First-principles data

At the HSE06@PBE level, KAsO2 (R-3m) shows a calculated direct gap E$_{g}$,dir of 2.911 eV. When unstrained CdS (F-43m) is measured, the volume is 24.81 Å³/atom (diffraction). At the GGA-PBEsol level, zinc-blende CdS (F-43m) (+1.5% biaxial strain in the (110) plane) shows a cell volume per atom of 25.2 Å^3/atom. At the GGA-PBEsol level, ordered Ta$_{0.5}$Nb$_{0.5}$ (Cmmm) (applied [010]–[001] shear of +2.25%) shows a N(E) within ~0.2 eV of E$_{F}$ of 1.384 states/eV per atom, a ⟨v$_{F}$⟩ of 5.409 10⁵ m/s, a strain energy of 1.499 meV atom⁻¹ and a shear component of the stress tensor of 1.335 GPa. When unstrained SnSe2 (P-3m1) is measured, the volume is 25.64 Å³/atom (diffraction). At the DFT-LDA level, 1T-SnSe$_{2}$ (+1.5% uniaxial deformation along [11-20]) shows a cell volume per atom of 24.6 Å^3/atom.